Ta4CN (C2/m) by Eliashberg theory (on r²SCAN's linear response, with PBEsol's spin-orbit correction) => Sommerfeld constant from r2SCAN with any spin-orbit coupling correction included 8.03 mJ/(mol K²), T_c (anisotropic Eliashberg, r2SCAN, any SOC correction included) 1.4 K, dimensionless e-ph coupling constant 0.48, superconducting critical temperature T_c from the isotropic Eliashberg equations 1.3 K, r2SCAN London penetration depth λ_L in the clean limit, including any SOC correction 45 nm, clean-limit coherence length (r2SCAN, with any SOC correction) 463 nm
La6AgIn3Se14 (P3) by r²SCAN => magnetization M 0.0 μB per atom
Ni2FeMnB4 (Pmm2, no. 25) by r²SCAN => volume 8 Å^3/atom
AlSi3O2N4H (Amm2, no. 38) by HSE => calculated band-gap energy 5.8 eV
PbCa2NaSe3Br (Pmmm, no. 47), (100) face by r²SCAN (remark: may be polar) => γ_surf 0.4 J/m^2
MoSrO4 (P2_1/c, no. 14) by Boltzmann equation in r²SCAN+U => r2SCAN+U coherence fraction κ_C/(κ_P + κ_C) at room temperature 46 %, κ_lat anisotropy ratio (max/min) at room temperature from BTE calculations using r2SCAN with a Hubbard U correction 1.12, lattice thermal conductivity along the least conductive direction at room temperature (BTE, r2SCAN+U) 0.94 W/m·K, mean relative phonon linewidth at room temperature (r2SCAN+U) 6.8 %, orientation-averaged phonon thermal conductivity at room temperature from r²SCAN+U Boltzmann transport calculations 1.01 W/m·K; vs lab value: MoSrO4 (I41/a): thermal conductivity 4.04 W/(m K) (in the basal plane, 295 K, quoted from Flournoy and Brixner 1965)
Ag4SeO4 (I-4, no. 82) by HSEsol => volume 16 Å^3/atom
delafossite CuScO2 (R-3m), temperature: 300 by r²SCAN => lattice contribution to the thermal conductivity at room temperature, maximized over direction (Boltzmann equation, r2SCAN functional) 29.09 W/m·K, isotopically pure average lattice thermal conductivity at room temperature (r2SCAN, BTE) 22.70 W/m·K, 4-phonon to total scattering rate ratio for heat-carrying modes (phonon BTE, r2SCAN, 300 K) 19.1 %, MFP below which phonons contribute 50% of κ_lat at room temperature (r²SCAN, BTE) 79.9 nm, BTE-calculated LTC along the a axis at room temperature using r2SCAN 18.89 W/m·K, κ_lat,b (300 K, BTE, r2SCAN) 18.89 W/m·K
Mo2VHf2ScC6 (R-3m, no. 166) by r²SCAN => shear modulus μ 173 GPa, tensile modulus 428 GPa
BiSn2Sb4 (R-3m, no. 166) by r²SCAN => transport spin polarization (negative if minority spins dominate) 0.00 %, lowest intraband plasma frequency over all polarization directions 8.38 eV, maximum plasma frequency over all directions 8.60 eV, resistivity scaling figure of merit ρ_0 × λ 9.3 10⁻¹⁶ Ω m², ρλ figure of merit along the optimum axis 9.1 10⁻¹⁶ Ω m², ρλ along the worst axis 9.4 10⁻¹⁶ Ω m²
BaPdP2O7 (Pnma) by HSE => calculated minimum vertical gap between the valence and conduction bands 3.28 eV, calculated fundamental gap including spin–orbit effects 3.23 eV
PF3 (Pa-3, no. 205) by HSE06+D3 => calculated band-gap energy 7.3 eV